First-principles data

Crystal & Symmetry & Case & lab value & Functional & Result \\
\hline
KNaO3Te & R3c, no. 161 & - & - & DFT-HSE06 & theoretical smallest direct gap 5.12 eV \\
Pt3Si & I4/mcm, no. 140 & - & Pt3Si (phase not stated): formation enthalpy = -211 kJ/mol (298 K) & DFT-r2SCAN & E_form -0.49 eV per atom \\
AlNa3P2 & Ibam, no. 72 & - & volume = 22.63 Å³/atom (diffraction) & DFT-r2SCAN & volume per atom 22.3 Å³/atom \\
Ir4MgRh4 & I4/mmm, no. 139 & - & - & DFT-r2SCAN & spectral bandwidth of optical hyperbolicity 0.00 eV; C* (CIE L*C*h) 2; L* colour parameter 88; CIELAB red–green component 1; b* 2; lowest plasma energy E_p over electric-field directions 3.23 eV \\
AgO3Sr2 & Immm, no. 71 & - & - & r2SCAN+rVV10 & lowest plasma energy E_p over electric-field directions 0.16 eV; α_sol (flat surface) 67 %; localised surface plasmon Q factor (−ε_1/ε_2) for 633 nm light 0.00; reflectance at 633 nm 38 % \\
S2SeSn3 & P2_13, no. 198 & - & - & DD-r2SCANH with spin-orbit coupling & theoretical energy gap 2.09 eV \\
Na2TiBr6 & P-31m & - & - & DFT-r2SCAN & volume per atom 28.7 Å³/atom \\
CGaMo2 MAX phase & P6_3/mmc, no. 194 & - & density = 8.79 g/cm³ (theoretical density from lattice parameters) & DFT-r2SCAN & density 8.58 g/cm³; signed distance to the hull of all other phases (positive above) 46 meV/atom; E_coh per atom 5.55 eV per atom; density of states at the Fermi energy 0.54 per eV per atom \\
PbS4Sb2 & R-3m, no. 166 & - & - & r2SCAN+rVV10 & E_form -0.35 eV per atom \\
Ba4Ga2Pt & P-3m1, no. 164 & wavelength: 633, thickness: 10 & - & DFT-r2SCAN & C* (CIE L*C*h) 12; α_sol (flat surface) 53 %; luminous transmittance in daylight (10 nm film) 45 %; spectral bandwidth of optical hyperbolicity 0.00 eV; difference in %R between polarizations (λ = 633 nm) 12 points \\
Be2CaLaSi2 & P-3m1, no. 164 & - & - & anisotropic Eliashberg theory in PBEsol & T_c obtained by solving the anisotropic Eliashberg equations 0.3 K \\
NaTe2Zr & R-3m, no. 166 & - & - & DFT-r2SCAN & volume per atom 28.2 Å³/atom \\
O2Si & I4/m, no. 87 & - & O2Si (alpha quartz, P3121): formation enthalpy = -910.7 kJ/mol (single crystal, 298.15 K) & r2SCAN+rVV10 & E_form -3.02 eV per atom \\
LaMgSi2 & I4_1/amd, no. 141 & - & - & DFT-r2SCAN & E_form -0.59 eV per atom \\
kesterite Ag2GeS4Zn & - & - & Ag2GeS4Zn (tetragonal): density = 4.6799 g/cm³ (calculated from X-ray lattice parameters) & DFT-r2SCAN & density 4.66 g/cm³; signed distance to the hull of all other phases (positive above) -19 meV/atom; E_coh per atom 3.35 eV per atom \\
GeNb2O10Sr3 & Cmcm, no. 63 & - & - & DFT-r2SCAN & ε_∞ 4.52; lowest optical phonon frequency 32 1/cm; ω_max(Γ) with LO–TO splitting 865 1/cm \\
KN6Na & P4/mcc, no. 124 & - & - & DFT-r2SCAN & density 2.12 g/cm³; signed distance to the hull of all other phases (positive above) 22 meV/atom; E_coh per atom 3.97 eV per atom \\
GePtZn & F-43m, no. 216 & - & - & DFT-PBE & volume per atom 18.0 Å³/atom \\
O3W & C2/m, no. 12 & - & O3W (P21/c): volume = 13.22 Å³/atom (diffraction) & r2SCAN+U & volume per atom 13.8 Å³/atom \\
AsLiO4Rb2 & Cmc2_1, no. 36 & - & - & DFT-r2SCAN & E_form -1.94 eV per atom \\
CsK2PO4 & I-42m & temperature: 300 & - & PET-OMAD, anharmonic (SCPH) (on a structure that the potential relaxed and DFT didn't) & lowest static mode wavenumber in the superlattice at room temperature from SCPH using a machine-learned force field -36 1/cm; lowest static phonon frequency among unit-cell-doubling modes at room temperature from SCPH using a machine-learning interatomic potential -36 1/cm; static frequency of the lowest Γ-point optical phonon, if polar, at room temperature from SCPH with a machine-learned potential 37 1/cm; degree of anharmonicity σ at room temperature from SCPH with a machine-learning potential 0.32 \\
garnet-type Ca3Ge3O12Sc2 & - & - & - & DFT-r2SCAN & density 4.21 g/cm³; signed distance to the hull of all other phases (positive above) -67 meV/atom; E_coh per atom 5.94 eV per atom \\
LaPtGe3 & I4mm & - & - & DFT-r2SCAN & magnetization M 0.00 μB per atom \\
BNPrRu & P4/nmm, no. 129 & - & - & PBEsol, Reuss's bound at 300 K & bulk modulus in the Reuss approximation at room temperature calculated with the PBEsol functional 186 GPa \\
ClMg2NaSe2 & Cmc2_1, no. 36 & - & - & DFT-r2SCAN & E_form -1.64 eV per atom \\
AsHgO3 & P-31m, no. 162 & - & - & r2SCAN+D4 & lowest optical phonon frequency 30 1/cm; ω_max(Γ) with LO–TO splitting 760 1/cm; total hyperbolic bandwidth 298 1/cm; lowest IR-active phonon frequency 73 1/cm \\
HfZrN2 & P63/mmc & - & - & DFT-PBEsol & electrical resistivity at 300 K 23.1 μΩ-cm \\
LiClO4 & Pna21 & - & - & DFT-r2SCAN & theoretical smallest direct gap 7.03 eV \\
Cl3EuRb & Pm-3m, no. 221 & - & - & r2SCAN+rVV10 & magnetization M 1.40 μB per atom \\
trigonal O2SY2 & - & - & density = 4.9 g/cm³ (hexagonal) & DFT-r2SCAN & density 4.89 g/cm³; signed distance to the hull of all other phases (positive above) -105 meV/atom; E_coh per atom 6.89 eV per atom \\
Cd2O6TeZn & R3, no. 146 & - & - & r2SCAN+rVV10 & density 6.99 g/cm³; signed distance to the hull of all other phases (positive above) 22 meV/atom; E_coh per atom 3.80 eV per atom \\
MnNaSb & Cmcm, no. 63 & - & - & DFT-HSE06 & theoretical energy gap 1.11 eV \\